Computed values

1. Tm₂GaGe in P2₁/m: r2SCAN bulk modulus 86 GPa
2. Ho₃Y in P6₃/mmc: PBEsol shear modulus 28 GPa, Young's modulus 68 GPa
3. La2Ni2Te in P-6m2, (11-24) surface, no spin: r²SCAN+rVV10 surface energy 1.03 J/m²
4. Zn₄(P₂S₆)₃ in C2/m: Boltzmann equation in r²SCAN+rVV10 share of the lattice thermal conductivity that is tunnelling between modes at 300 K by the Boltzmann equation in r2SCAN 9.00 %, ratio of the best direction's lattice thermal conductivity to the worst's at 300 K by the Boltzmann equation in r2SCAN 2.56, lattice thermal conductivity in its worst direction at 300 K by the Boltzmann equation in r2SCAN 0.90 W/(m K), mean width of the phonons, as a share of their frequency, at 300 K by the Boltzmann equation in r2SCAN 1.80 %, mean lattice thermal conductivity at 300 K by the Boltzmann equation in r2SCAN 1.55 W/(m K)
5. CuMgVO₄ in Cmcm: r²SCAN+U bulk modulus 126 GPa
6. CoGa₃ in P4₂/mnm: phonons alone in r²SCAN, at 300 K mean free path of electrons at 300 K in r2SCAN, with any correction for spin-orbit coupling 5.8 nm, phonon-limited resistivity at 300 K 70.90 μΩ cm
7. TmRuZn in Pnma: r²SCAN with the coupling to phonons Sommerfeld coefficient γ in r2SCAN 4.56 mJ/(mol K²)
8. Ba₆Ga₂O in P2₁/c: Boltzmann equation in r²SCAN share of the lattice thermal conductivity that is tunnelling between modes at 300 K by the Boltzmann equation in r2SCAN 18.09 %, mean width of the phonons, as a share of their frequency, in r2SCAN at 300 K 5.1 %
9. spinel magnesium indium sulfide: r2SCAN electronic permittivity by r2SCAN 5.60
10. LaNiO₂(O₂) in P1̄: Boltzmann equation in r²SCAN+U (remark: without scattering by spins) ratio of the best direction's lattice thermal conductivity to the worst's at 300 K by the Boltzmann equation in r2SCAN+U 2.00, lattice thermal conductivity in its worst direction at 300 K by the Boltzmann equation in r2SCAN+U 5.07 W/(m K), mean lattice thermal conductivity in r2SCAN+U at 300 K 7.17 W/(m K)
11. Y2Ti2O7 in P21/c, (12-1) surface: r2SCAN surface energy 0.99 J/m²
12. Ca₇Sb₃N₂ in I4/mmm: PBEsol volume 24.0 Å³ per atom
13. AlB2-type vanadium diboride: PBEsol phonon-limited resistivity at 300 K 7.4 μΩ cm; vs experiment: resistivity = 13 μΩ cm (295 K, handbook value)
14. WSeS in P-3m1: perturbation theory (r²SCAN) electronic permittivity, as AMSET was given it 11.1
15. Hf₃SiC in Cmcm: r²SCAN+rVV10 shear modulus 109 GPa, Young's modulus 270 GPa
16. Cd(C₆H₆PO₂)Cl·H₂O in C2/c, (100) face: r²SCAN+rVV10 surface energy 0.17 J/m²
17. Ta5Sb4 in I4/m: r²SCAN+rVV10 volume 20.8 Å³ per atom; vs experiment: volume = 20.62 Å³/atom (293 K, diffraction)
18. Y₃AlO₆ in Cmc2₁: r2SCAN (remark: without LO-TO splitting) highest zone-center phonon 757 cm⁻¹
19. NaAuTe in P6₃/mmc: r2SCAN transmittance of daylight through a film 10 nm thick 59 %, plasmonic quality −ε1/ε2 at 633 nm 0.00, reflectance at 633 nm 27 %, contrast of the reflectance between polarisations at 633 nm 9 points
20. Ba₄Ga₃Si in Amm2, spin-orbit: if heavy: r2SCAN phonon-limited resistivity at 300 K along the best direction 244.00 μΩ cm, ratio of the highest to the lowest resistivity by direction 2.81, phonon-limited resistivity at 77 K by Ziman's formula in r2SCAN, with any correction for spin-orbit coupling 69.17 μΩ cm, rise of the phonon-limited resistivity with temperature at 300 K in r2SCAN, with any correction for spin-orbit coupling 0.342 % per K, Drude lifetime of the electrons at 300 K in r2SCAN, with any correction for spin-orbit coupling 5.5 fs, plasma energy in r2SCAN, with any correction for spin-orbit coupling 1.68 eV
21. K2WSe4 in Pnma: r²SCAN's bands fitted to HSE06's (with spin-orbit coupling) band gap of the bands used, in HSE06 with spin-orbit coupling 1.78 eV
22. Zr3TiO8 in I-42m: r2SCAN formation energy -3.62 eV per atom
23. ZrAuIn in F4̄3m: r²SCAN+rVV10 density 10.01 g/cm³, energy above competing phases -53 meV/atom, cohesive energy 4.75 eV/atom
24. Ti₅Au₂C₃ in R3̄m: r2SCAN width of the hyperbolic range of photon energy 0.00 eV, chroma C* 1, lightness L* 75, redness a* 0.00, yellowness b* 1, least plasma energy over polarisations 2.80 eV